Simulation summary

Calculations on LaBi<sub>2</sub>O<sub>4</sub>Cl [P4/mmm] with r2SCAN+rVV10 (remark: without LO-TO splitting) yield a highest phonon wavenumber at q = 0 (without LO–TO splitting) of 522 1/cm.
Calculations on sodium magnesium phosphate [P2<sub>1</sub>/c] with r2SCAN+rVV10 (remark: without LO-TO splitting) yield a highest phonon wavenumber at q = 0 (without LO–TO splitting) of 1168 1/cm.
Measurements on KNbO3 (orthorhombic perovskite, Amm2) find a highest zone-centre phonon of 600 cm⁻¹ (ceramic, 300 K, Raman). Calculations on KNbO3 [R-3] with HSE06 (remark: without LO-TO splitting) yield a highest phonon wavenumber at q = 0 (without LO–TO splitting) of 806 1/cm.
With HSE06, we obtain for NaIn(CO<sub>3</sub>)<sub>2</sub> [C2/c] (remark: without LO-TO splitting) a highest phonon wavenumber at q = 0 (without LO–TO splitting) of 1596 1/cm.
With r²SCAN, we obtain for SrClF [Pnma] (remark: without LO-TO splitting) a highest phonon wavenumber at q = 0 (without LO–TO splitting) of 304 1/cm.
With r2SCAN+rVV10, we obtain for CaMg<sub>5</sub>Sb<sub>4</sub> [P-3m1] (remark: without LO-TO splitting) a highest phonon wavenumber at q = 0 (without LO–TO splitting) of 256 1/cm.
Calculations on Mg<sub>5</sub>ScAl<sub>7</sub>Si<sub>5</sub>N<sub>18</sub> [P1] with r²SCAN (remark: without LO-TO splitting) yield a highest phonon wavenumber at q = 0 (without LO–TO splitting) of 1018 1/cm.
With r²SCAN, we obtain for AgTaWO<sub>6</sub> [Imm2] (remark: without LO-TO splitting) a highest phonon wavenumber at q = 0 (without LO–TO splitting) of 976 1/cm.
Calculations on Cs2Y2W3O13 [C2/c] with r²SCAN (remark: without LO-TO splitting) yield a highest phonon wavenumber at q = 0 (without LO–TO splitting) of 973 1/cm.
Calculations on TlAuCl4 [C2/c] with r2SCAN+rVV10 (remark: without LO-TO splitting) yield a highest phonon wavenumber at q = 0 (without LO–TO splitting) of 357 1/cm.
With r2SCAN+rVV10, we obtain for Tl<sub>6</sub>TeS<sub>2</sub> [P31m] (remark: without LO-TO splitting) a highest phonon wavenumber at q = 0 (without LO–TO splitting) of 182 1/cm.
Calculations on Cs<sub>3</sub>Pb<sub>2</sub>F<sub>7</sub> [Cmc2<sub>1</sub>] with r²SCAN (remark: without LO-TO splitting) yield a highest phonon wavenumber at q = 0 (without LO–TO splitting) of 403 1/cm.
With r²SCAN, we obtain for SrPbTi<sub>2</sub>O<sub>6</sub> [Pmc2<sub>1</sub>] (remark: without LO-TO splitting) a highest phonon wavenumber at q = 0 (without LO–TO splitting) of 827 1/cm.
Calculations on calcium azide [Fddd] with r²SCAN (remark: without LO-TO splitting) yield a highest phonon wavenumber at q = 0 (without LO–TO splitting) of 2189 1/cm.
Calculations on lithium orthoniobate [Pmmn] with HSE06 (remark: without LO-TO splitting) yield a highest phonon wavenumber at q = 0 (without LO–TO splitting) of 820 1/cm.
With r²SCAN, we obtain for Cs<sub>2</sub>RbGaF<sub>6</sub> [Fm-3m] (remark: without LO-TO splitting) a highest phonon wavenumber at q = 0 (without LO–TO splitting) of 532 1/cm.
With r²SCAN, we obtain for La<sub>2</sub>NSeF [P3m1] (remark: without LO-TO splitting) a highest phonon wavenumber at q = 0 (without LO–TO splitting) of 488 1/cm.
Calculations on LiNbS<sub>2</sub> [R3m] with r²SCAN (remark: without LO-TO splitting) yield a highest phonon wavenumber at q = 0 (without LO–TO splitting) of 401 1/cm.
With r2SCAN+rVV10, we obtain for PbBi<sub>2</sub>Po<sub>2</sub>S<sub>2</sub> [R-3m] (remark: without LO-TO splitting) a highest phonon wavenumber at q = 0 (without LO–TO splitting) of 229 1/cm.
With r²SCAN, we obtain for NaBaIrH<sub>6</sub> [F-43m] (remark: without LO-TO splitting) a highest phonon wavenumber at q = 0 (without LO–TO splitting) of 2039 1/cm.
Calculations on double perovskite Cs<sub>2</sub>NaLuBr<sub>6</sub> with r²SCAN (remark: without LO-TO splitting) yield a highest phonon wavenumber at q = 0 (without LO–TO splitting) of 181 1/cm.
With r2SCAN+rVV10, we obtain for β-potassium ditelluride (remark: without LO-TO splitting) a highest phonon wavenumber at q = 0 (without LO–TO splitting) of 175 1/cm.
Calculations on Cu2CoRhO4 [C2/m] with r²SCAN (remark: without LO-TO splitting) yield a highest phonon wavenumber at q = 0 (without LO–TO splitting) of 704 1/cm.
With r²SCAN, we obtain for BaSr2Ti2O7 [I4/mmm] (remark: without LO-TO splitting) a highest phonon wavenumber at q = 0 (without LO–TO splitting) of 639 1/cm.